PtCu3 (R-3m), on the lattice of CoCu3; GGA-PBEsol; mean NN distance: 2.444 angstrom; mean bond length between the Pt site and its 12 nearest neighbours: 2.547 angstrom
orthorhombic platinum monogermanide; GGA-PBE; longest Pt bond length in the first coordination shell: 3.033 angstrom
Bi₂FeAlO₆ (R3); MACE-MPA-0 (machine-learned potential) (remark: not the ground state); Hill-averaged shear modulus G_H: 48.37 GPa; modulus of elasticity (Hill average): 125.7 GPa; elastic constant C11: 220.6 GPa; elastic constant C12: 106.3 GPa; elastic constant C13: 38.17 GPa; elastic constant C33: 164.8 GPa
β-tin silicon (I4₁/amd); PET-OMAD-S (machine-learned potential) (remark: without LO-TO splitting); highest Γ-point phonon frequency: 342 1/cm [measured: Si (Fd-3m): highest zone-centre phonon 520 cm⁻¹ (Raman scattering)]
Hf₃TiCN₃ (P4mm), biaxial ε_∥ = -2%, (110) plane; r²SCAN; electronic density of states near the Fermi level (within about 0.2 eV): 0.295 states/eV per atom; strain energy: 19.81 meV/atom; mean in-plane stress (negative in compression): -14.52 GPa
Pd₆Ge₂Si (P6̄), [0001]–[112̄0] shear strain: +2.25%; GGA-PBE; electronic density of states near the Fermi level (within about 0.2 eV): 0.225 states/eV per atom; strain energy: 1.799 meV/atom; shear stress: 1.724 GPa
Pb₂GeSi₅ (Cmm2), -0.8% [001] uniaxial strain; PET-OMat-S (machine-learned potential); strain energy: 0.429 meV/atom; uniaxial normal stress (compression negative): -0.556 GPa
BiSb3Te6, sheet, +1.5% biaxial strain in its plane; GGA-PBEsol; electron affinity χ: 4.57 eV
lutetium nickel borocarbide (I4/mmm), biaxial ε_∥ = +1%, (110) plane; GGA-PBE; a: 3.485 angstrom; c: 10.64 angstrom; density: 8.378 g/cm^3; mean NN distance: 1.855 angstrom; shortest C–X distance (X in the first shell): 1.498 angstrom; longest C bond length in the first coordination shell: 1.498 angstrom [measured: unstrained LuNi2B2C (I4/mmm): a = 3.472 Å (298 K)]
delafossite CuTaN2 (R-3m), -3% uniaxial strain along [1-100]; revPBE; calculated minimum direct band gap: 0.716 eV
GaAl₃O₆ (R3̄), biaxial ε_∥ = +1%, (0001) plane; GGA-PBEsol; volume per atom: 9.6 A^3/atom
NbHf3O8 (P2/m); GGA-PBEsol; ΔE_f: -3.36 eV/atom
Cs2CdSeSO6 (R3m), at 1.5 GPa; DFT-LDA; volume per atom: 16.8 A^3/atom
Sc₂Ge₂Te₅ (P3̄m1), (0001) plane strained biaxially by -2.25%, remaining dimensions unchanged; rev-vdW-DF2; strain energy: 9.632 meV/atom; mean in-plane stress (negative in compression): -2.473 GPa
Zn₂TaNb₃Ge₄Sb₂ (I4mm); r2SCAN+rVV10 (remark: doubtful: it includes the strain energy of another functional's geometry); ΔE_f: -0.09 eV/atom
SnGe₂SiO₈ (P1̄), biaxial ε_∥ = +1%, (001) plane; CHGNet 0.3.0 (machine-learned potential); volume per atom: 10.0 A^3/atom
Nb2SnO6 (P-3m1); GGA-PBEsol; calculated band-gap energy: 1.05 eV [measured: Nb2SnO6 (C2/c): band gap 2.4 eV]
alpha-gallia (R3̄c), biaxial ε_∥ = +2.4%, (0001) plane; r²SCAN; static dielectric constant ε_0: 16.0 [measured: Ga2O3 (alpha, corundum, R-3c): static permittivity 18.01 (film, along c, 300 K, infrared ellipsometry with LST relation)]
InGaSe₂, two-dimensional structure, +3.2% uniaxial strain along the shortest lattice vector; GGA-PBEsol; a: 3.985 angstrom; lattice parameter b: 19.95 angstrom; mean NN distance: 2.521 angstrom; height difference Δz between the highest and lowest atoms: 5.246 angstrom; shortest Ga–X distance (X in the first shell): 2.451 angstrom; longest Ga bond length in the first coordination shell: 2.605 angstrom
GaInN₂ (P3m1); optB88-vdW (remark: doubtful: the gap is so narrow that the bands may be crossed or inverted); calculated band-gap energy: 0.11 eV [measured: In0.5Ga0.5N (alloy, wurtzite, P63mc): band gap 1.75 eV (film, 295 K, optical absorption)]
ZnBAlS₄ (I4̄); PET-MAD-S 1.6+D3(BJ) (machine-learned potential); ΔE_f: -0.98 eV/atom
CdZnSeTe (I4̄m2); PBE+D3 (remark: doubtful: it includes the strain energy of another functional's geometry); energy per atom referenced to the Pmm2 atomic arrangement: 4.741 meV/atom
nickel monoxide (R3̄m), biaxial ε_∥ = +2%, (0001) plane; BLYP; magnetic moment per atom: 0.00 Bohr magnetons per atom
TaNbP₂ (Pc); GGA-PBEsol; volume per atom: 15.5 A^3/atom